Calculated properties

Experimentally, unstrained CdLi2S4Sn (Pmn21) has a band gap of 3.26 eV (powder, diffuse reflectance). According to HSE06@PBE, wurtz-stannite CdLi$_2$S$_4$Sn (+3% biaxial strain in the (010) plane, other dimensions held) has a computed direct band gap of 2.781 eV.

At the revTPSS level, HfO$_8$Si$_3$ (space group C2/m, no. 12) (+2.25% shear strain between [010] and [100]) shows a computed direct band gap of 3.571 eV.

According to PBE0@PBE, Al$_4$MgO$_8$Zn (space group F-43m, no. 216) (+1.5% biaxial strain in the (001) plane) has a computed direct band gap of 6.753 eV.

According to PBE0@PBE, AlGa$_2$InO$_6$ (space group R3, no. 146) has a computed direct band gap of 4.862 eV.

According to DFT (LDA), O$_6$Pb$_2$ScTa (space group Pmm2, no. 25) has a computed direct band gap of 2.505 eV.

Measurements on ZnSnO3 (R-3) find an optical gap of 3.7 eV (at an unstated temperature, by optical absorption). At the DFT-PBEsol level, zinc metastannate (ZnSnO$_3$) (space group C2/m, no. 12) shows a computed direct band gap of 0.636 eV.

Experimentally, AlGaO3 (alloy, R-3c) has a band gap of 6.45 eV (film, XPS energy-loss onset). At the revPBE+D3(BJ) level, AlGaO$_3$ (space group Cm, no. 8) (+2% biaxial strain in the (100) plane) shows a computed direct band gap of 3.007 eV.

Experiment gives YTaO4 (C2/c) a band gap of 5.0 eV (transmittance). At the DFT-PBEsol level, YTaO4 (space group P-4m2) shows a computed direct band gap of 2.841 eV.

At the HSE06@PBE level, In6WO12 (space group R-3) (-0.75% biaxial strain in the (0001) plane) shows a computed direct band gap of 3.767 eV.

At the DFT-PBEsol level, AlGa$_2$InSb$_4$ (space group R3m, no. 160) (-3% uniaxial strain along [0001]) (remark: doubtful: the gap is so narrow that the bands may be crossed or inverted) shows a computed direct band gap of 0.077 eV.

At the HSE06@PBE level, MgSe$_2$Zn (space group Pmc2$_1$, no. 26) shows a computed direct band gap of 2.721 eV.

At the vdW-DF-cx level, S$_3$SeSn$_2$ (space group P3m1, no. 156) shows a computed direct band gap of 1.050 eV.

At the HSE06@PBE level, Li$_{16}$N$_8$Nb$_2$O (space group R-3, no. 148) (+1.6% biaxial strain in the (0001) plane) shows a computed direct band gap of 4.571 eV.

When CdP4 (P21/c) is measured, the band gap is 1.0 eV (monoclinic). At the hybrid DFT (HSE06) level, cadmium tetraphosphide (CdP$_4$) (space group P2$_1$/c, no. 14) (remark: doubtful: the step to a band edge, which was taken from another method's bands, may not hold here) shows a computed direct band gap of 1.041 eV.

At the DFT-PBEsol level, RbKAs2F12 (space group P-1) (+1.6% biaxial strain in the (001) plane, other dimensions held) shows a computed direct band gap of 5.329 eV.

When GaAs (sphalerite, F-43m) is measured, the band gap is 1.43 eV (at Γ). According to B3LYP, SC16 gallium(III) arsenide (remark: doubtful: the run may have ended in a false, metastable or unconverged electronic or spin state) has a computed direct band gap of 0.575 eV.

According to HSE06@PBE, cubic double perovskite Ba$_2$CaMoO$_6$ has a computed direct band gap of 3.991 eV.

According to DFT-PBEsol, La2TaNbO8 (space group P2) (+0.5% uniaxial strain along [001]) has a computed direct band gap of 3.709 eV.

At the PBE0@PBE level, Ga4SeS3 (space group P3m1) (-0.8% biaxial strain in the (0001) plane) shows a computed direct band gap of 3.165 eV.

At the vdW-DF-C09 level, AlBN$_2$ (space group Pmm2, no. 25) (at 6 GPa) shows a computed direct band gap of 2.946 eV.

At the DFT (LDA) level, GeSi$_{14}$Sn (space group P-42m, no. 111) shows a computed direct band gap of 0.419 eV.

According to PBEsol0, CdHgZn2S4 (space group P3m1) (-1.2% biaxial strain in the (0001) plane) has a computed direct band gap of 2.156 eV.

According to HSE06@PBE, Ca3AsPO8 (space group R3m) (+3% uniaxial strain along [11-20]) has a computed direct band gap of 6.328 eV.

When Cd0.5Zn0.5S0.5Se0.5 (wurtzite, P63mc) is measured, the band gap is 2.43 eV (film, 300 K, optical transmission). According to hybrid DFT (HSE06), CdSSeZn (space group R3m, no. 160) has a computed direct band gap of 1.699 eV.